First-principles data

* AgBiCl4, sheet: GGA-PBEsol frequency of the lowest Γ-point optical mode (negative values denote imaginary frequencies) 22.43 cm^-1
* hexagonal CuH (space group P63mc), -1% isotropic strain within the (10-10) plane: GGA-PBE (remark: without LO-TO splitting) highest phonon wavenumber at q = 0 (without LO–TO splitting) 1155 cm^-1
* ScBiFe2O6 (space group R3), spins alternating (0001) planes: AM05 net magnetization 0.00 Bohr magnetons per atom
* SnSiC2 (space group P3m1), -3% uniaxial strain along [0001]: HSE06@PBE calculated E_gap 1.58 eV
* tetragonal CoFePdNi5 (space group P4/mmm): MACE-MPA-0 (machine-learned potential) modulus of rigidity (Hill average) 99.94 GPa, Young's modulus (Voigt–Reuss–Hill average) 258.2 GPa, C11 295.5 GPa, C12 163.5 GPa, C13 160.3 GPa, C33 298.3 GPa
* hexagonal WS2 (space group P63/mmc), +3% isotropic strain within the (0001) plane: PBE+D3(BJ) calculated min. direct gap 1.470 eV; vs experiment: WS2 (P63/mmc): smallest direct gap = 1.97 eV (roughly, as the A exciton's energy, at an unstated temperature, by spectroscopic ellipsometry, on exfoliated multilayer flakes)
* monoclinic Ge7Si (space group C2/m), -0.5% isotropic strain within the (001) plane: LDA strain energy 0.608 meV per atom, mean in-plane stress (negative in compression) -0.914 GPa
* orthorhombic SnCdSSe (space group Pmm2): revPBE (remark: without LO-TO splitting) highest phonon wavenumber at q = 0 (without LO–TO splitting) 202 cm^-1
* CaHg2P2 (space group I4/mmm): PBE+D3(BJ) volumetric mass density 7.498 g/cm³, mean nearest-neighbour (NN) spacing 2.633 Å, cell parameter a 4.101 Å, lattice parameter c 13.25 Å, average first-shell bond length around the P site 2.138 Å
* orthorhombic RuNiAl2 (space group Cmmm), 67% unlike-species pairs, P4/mmm ordering: GGA-PBEsol cell parameter a 6.026 Å, cell parameter along the b axis 11.54 Å, lattice parameter c 2.880 Å, volumetric mass density 7.090 g/cm³, mean nearest-neighbour (NN) spacing 2.534 Å
* beta-Si3N4, +1.2% [11-20] uniaxial strain: RPBE calculated E_gap 4.44 eV; vs experiment: unstrained Si3N4 (c (cubic), Fd-3m): band gap = 4.8 eV
* HfSi (space group Pnma), on the lattice of TiSi: SCAN N(E) within ~0.4 eV of EF 0.206 states/eV per atom
* cubic HfCo2 (space group Fd-3m), P = 9 GPa: PW91 N(E) within ~0.2 eV of EF 1.197 states/eV per atom
* MoReSe4 (space group P-6m2): WC N(E) within ~0.2 eV of EF 0.617 states/eV per atom, highest spin magnetic moment among all atomic sites 0.002 Bohr magnetons
* tetragonal GeO2: PBE+D3(BJ) V/N 9.6 Å3/atom; vs experiment: volume = 9.26 Å³/atom (diffraction)
* trigonal YSc2Ga3N6 (space group P3m1): HSEsol calculated min. direct gap 2.363 eV
* GeSi3 (space group P3m1): LDA V/N 20.0 Å3/atom
* cubic Sr2TiSnO6 (space group Fm-3m), +1% [110] uniaxial strain: PET-OMat-S (machine-learned potential) V/N 13.1 Å3/atom
* BaSc2HfO6 (space group P4/mmm): MACE-MPA-0 (machine-learned potential) V/N 13.3 Å3/atom
* monoclinic TaVO5 (space group Pm), in the unit cell of TaNbO5: GW (G0W0 from PBE) calculated min. direct gap 1.904 eV
* rhombohedral In2Ga2Sb3P (space group R3m): GGA-PBE cell parameter a 4.430 Å, lattice parameter c 43.63 Å, volumetric mass density 5.143 g/cm³, mean nearest-neighbour (NN) spacing 2.665 Å, shortest P–neighbor distance in the first coordination shell 2.575 Å, maximum distance from P to its first-shell neighbors 2.632 Å
* SnSe, two-dimensional (2D) nanosheet, biaxial strain ε∥ = +1.5%: GGA-PBE calculated min. direct gap 1.059 eV
* monoclinic Ta2VMn (space group P2/m), -1% isotropic strain within the (001) plane: GGA-PBE V/N 15.1 Å3/atom
* monoclinic La2Ru3Fe3Si4 (space group P2/m), -1.5% [010] uniaxial strain: GGA-PBEsol maximum distance from La to its first-shell neighbors 3.576 Å, average lateral strain 0.602 %